formula  symmetry  system  functional  remark  result  experiment
Na₂ZnHfO₄  C2/m, No. 12  (010) facet, 7.8-Å-thick slab  r2SCAN  -  ionization energy 4.3 eV  -
Hf₂TiN₃  I4/mmm, No. 139  (110) facet, 8.9-Å-thick slab  PBE  -  work function 2.2 eV  -
D022 tantalum trialuminide  I4/mmm, No. 139  (100) facet, 11.5-Å-thick slab  r2SCAN  -  work function 4.4 eV  TaAl3 (phase not stated): work function 3 eV (1500 K, approximate)
MgZnCd₆S₃Se₅  Cm, No. 8  -  HSE06  -  calculated band gap 1.8 eV  -
Zr₈C₃N₅  Cm, No. 8  -  PBEsol  -  lattice constant a 10.79 Å; lattice constant b 3.254 Å; lattice constant c 11.25 Å  -
tin monocarbide  P6₃mc, No. 186  N_C defect (site 2 of 3), 1 of 24 replaced  HSE06  -  calculated gap between filled and empty levels 0.000 eV  -
Mg3ZnTe4  P-43m  -  PBEsol  doubtful: it includes the strain energy of another functional's geometry  energy of mixing from MgTe and ZnTe in the F-43m structure 13.87 meV/atom  -
MgHgZn₄O₆  Cm, No. 8  -  AM05  -  mean electron mass 0.12 m_e  -
3C-carborundum  -  -  r2SCAN  -  calculated smallest direct gap 5.033 eV  smallest direct gap 6.0 eV (cubic, 300 K)
Ga₃AlAs₂P₂  Cm, No. 8  -  HSE06@PBE  -  calculated smallest direct gap 2.017 eV  -
SnGe₂Si₅C₄  Pm, No. 6  -  r2SCAN  -  density of states within about 0.4 eV of the Fermi level 0.181 states/eV per atom  -
marcasite ferrous disulfide  -  -  HSE06  -  calculated widest gap near the Fermi level 2.391 eV; calculated gap between filled and empty levels 2.391 eV  -
ordered W₀.₂₅Mo₀.₇₅Se₂  Pmm2, No. 25  W_Se⁰ defect (site 4 of 4), 24-atom supercell  rev-vdW-DF2  -  mean outward shift of the defect site's first shell of neighbours -0.079 Å; largest shift of a host atom 0.088 Å  -
Fe₂VN₃  P3m1, No. 156  (112̄0) facet, 4.5-Å-thick slab  PBE  doubtful  net moment 0.2 μB/atom  -
In₃NPAs  P3m1, No. 156  -  PBE  -  density of states within about 0.4 eV of the Fermi level 0.113 states/eV per atom  -
LaTaO4  Cmc21  -  PBEsol  -  lattice constant a 3.941 Å; lattice constant b 14.66 Å; lattice constant c 5.602 Å; density 7.875 g/cm³; mean distance to the nearest neighbour 2.018 Å; mean distance from La to its 9 nearest neighbours 2.605 Å  a = 3.935, b = 14.757, c = 5.633 Å (diffraction, on the paper's own axes)
Nb2SeS3Br4  Cm  sheet, 2 layers  r2SCAN+D3(BJ)  -  calculated smallest direct gap 1.571 eV  -
SbI₃F₈  P1̄, No. 2  -  LDA  -  bulk modulus 26 GPa  -
ordered Sn₀.₂₅Si₀.₂₅Ge₀.₅  P3m1, No. 156  (112̄0) facet, slab thickness 6.2 Å, H-passivated  PBEsol  -  surface energy relative to the bulk and H2 molecules 0.265 J/m²  -
PbCd₂S₃  Imm2, No. 44  (100) facet, 6.3-Å-thick slab  PBE  -  calculated smallest direct gap 1.745 eV  -
copper dibromide  C2/m, No. 12  (001) biaxial strain, ε∥ = -0.8%  r2SCAN+D3(BJ)  -  density of states within about 0.4 eV of the Fermi level 0.606 states/eV per atom  -
ordered Hg₀.₅Zn₀.₅S  R3m, No. 160  (112̄0) facet, 8.1-Å-thick slab  PBE+D3(BJ)  -  electron affinity 4.6 eV  -
beta-antimony dioxide  -  (001) facet, 11.7-Å-thick slab  PBEsol  -  calculated band gap 0.0 eV  bulk SbO2 (Pna21): band gap 3.26 eV (powder, UV-vis absorption at room temperature)
Ga₂BSbAs₂  P3m1, No. 156  (112̄0) facet, 9.7-Å-thick slab  PBEsol  -  calculated band gap 0.5 eV  -